Al2Ge2O7 (C2/c): theory against experiment

Volume
- calculated, LDA: 11.05 Å³/atom
- calculated, r2SCANh: 11.38 Å³/atom
- calculated, rigid-ion Morse (force field): 11.36 Å³/atom
- calculated, PBE: 11.9 Å³/atom
- calculated, PET-OMAD-S (machine-learned potential): 11.56 Å³/atom
- calculated, r2SCAN0: 11.27 Å³/atom
- calculated, r2SCAN+rVV10: 11.34 Å³/atom
- calculated, HSE06: 11.53 Å³/atom
- calculated, SevenNet-l3i5 (machine-learned potential): 11.9 Å³/atom
- calculated, PBEsol: 11.55 Å³/atom
- calculated, AFQMC on the volume (with the RPA's size correction and r2SCAN's curve): 11.48 Å³/atom
- calculated, AFQMC on the volume (with the RPA's size correction): 11.48 Å³/atom
- calculated, r2SCAN: 11.46 Å³/atom
- calculated, SevenNet-0 (machine-learned potential): 11.87 Å³/atom
- expt.: 11.39 Å³/atom (diffraction)